Simulation summary

According to GGA-PBE, ordered Hf<sub>0.5</sub>Ti<sub>0.5</sub>SnS<sub>4</sub> in C2/m has a V/N of 23 Å3/atom.
At the GGA-PBE level, TiGe2O6 in C2 shows a V/N of 16 Å3/atom.
At the r2SCAN+rVV10 level, CuAu-ordered In<sub>0.5</sub>Ga<sub>0.5</sub>Sb shows a V/N of 32 Å3/atom.
According to SevenNet-l3i5 (machine-learned potential), silver antimony ditelluride in P4/mmm has a V/N of 29 Å3/atom. Experiment gives it a volume of 27.91 Å³/atom (293 K, diffraction).